ZrSn2S6, P substituting for S (next to 1 Sn and 2 Zr) in a sheet, 5.56% P; r2SCAN (remark: doubtful); electron work function 6.52 eV
trigonal Te [P3121], (0001) surface, 9.9 Å film; PBEsol; electron work function 4.51 eV; vs lab value: Te (P3121): work function = 4.7 eV (polycrystal, preferred literature value)
Al<sub>4</sub>Sr (100) [I4/mmm], 13.2 Å film; LDA; electron work function 3.79 eV; vs lab value: Al4Sr (body-centred tetragonal, I4/mmm): work function = 3.05 eV (film, (001) face, UPS secondary electron cutoff)
elemental silver, (10-10) slab, about 10 Å thick, with Au for the outermost Ag; PW91; electron work function 4.89 eV
SiTa (0001) [P6<sub>3</sub>/mmc], 4.9 Å film; LDA; electron work function 5.03 eV
MnNiP (010) [Pnma], 6.9 Å film; LDA; electron work function 5.02 eV
cobalt monophosphide, (100) slab, about 8 Å thick, with B for the outermost P; rSCAN; electron work function 5.20 eV
4Hb-tantalum diselenide [P6<sub>3</sub>/mmc], free-standing 2D crystal, 3 layers; PBE+D3(BJ); electron work function 4.70 eV
CoNiSi<sub>4</sub> (11-20) [R-3m], 7.6 Å film; PBE; electron work function 4.94 eV
NiZnSn2, (10-10) film, about 7 Å thick, with Ge for the outermost Sn; vdW-DF-C09; electron work function 4.36 eV
Bi<sub>2</sub>EuIn<sub>2</sub> (10-10) [P-3m1], 4.6 Å film; PBEsol; electron work function 4.12 eV
NbC [P63/mmc], (10-10) surface, 21.6 Å film; r2SCAN; electron work function 3.54 eV; vs lab value: NbC (Fm-3m): work function = 4.02 eV (298 K)
titanium disilicide, (001) slab, about 9 Å thick, with Hf for the outermost Ti; PBE; electron work function 3.61 eV
Fe<sub>2</sub>Ni (10-11) [P-3m1], 5.9 Å film; PBE; electron work function 4.66 eV
fcc gold (110), 17.2 Å film; PBE; electron work function 5.05 eV; vs lab value: work function = 5.37 eV (fcc, (110) face)
Ta2NbCN2 [Amm2], (010) surface, 18.3 Å film; PBEsol; electron work function 4.52 eV
tantalum diarsenide (001) [C2/m], 13.5 Å film; optB88-vdW; electron work function 5.22 eV
Cu<sub>2</sub>Ni (001) [I4/mmm], 15.8 Å film; PW91; electron work function 4.48 eV
GePt<sub>2</sub>Si, (001) slab, about 7 Å thick (on the ordered crystal's own axes), with V for the outermost Ge; AM05; electron work function 4.35 eV
Ti3Al [P63/mmc], (0001) surface, 4.6 Å film; HSE06; electron work function 4.17 eV
2H-tantalum(IV) sulfide [P6<sub>3</sub>/mmc], free-standing 2D crystal, 1 layer; PBEsol; electron work function 5.94 eV; vs lab value: TaS2 (P63/mmc): work function = 5.6 eV
AsNb<sub>2</sub>P (010) [Imm2], 5.1 Å film; r2SCAN; electron work function 4.47 eV
Ag<sub>2</sub>Al<sub>2</sub>Cu (010) [Immm], 3.9 Å film; PBEsol; electron work function 3.97 eV
Al<sub>2</sub>Cu, (001) slab, about 13 Å thick ({111} on the underlying cubic axes), with Rh for the outermost Cu; PBEsol; electron work function 4.47 eV
B2 CdSc (110), 7.4 Å film; PBE; electron work function 3.87 eV
GaGeMn (001) [P4/nmm], 11.7 Å film; PBE; electron work function 4.72 eV
bcc molybdenum (001), 9.4 Å film; RPBE; electron work function 3.71 eV; vs lab value: work function = 4.4 eV (single crystal, (001) face)
Al<sub>3</sub>GaN<sub>4</sub> (11-20) [R-3m], 4.4 Å film; PBE; electron work function 4.53 eV
B11 AgTi (100) [P4/nmm], 4.3 Å film; r2SCAN; electron work function 3.83 eV
AuCdSb (110) [F-43m], 11.8 Å film; PBE+D3(BJ); electron work function 4.46 eV
Ge<sub>3</sub>SiTi<sub>2</sub> (100) [C2], 8.7 Å film; r2SCAN; electron work function 4.30 eV
ZrNbZn2 [Amm2], (010) surface, 9.5 Å film; optB88-vdW; electron work function 3.20 eV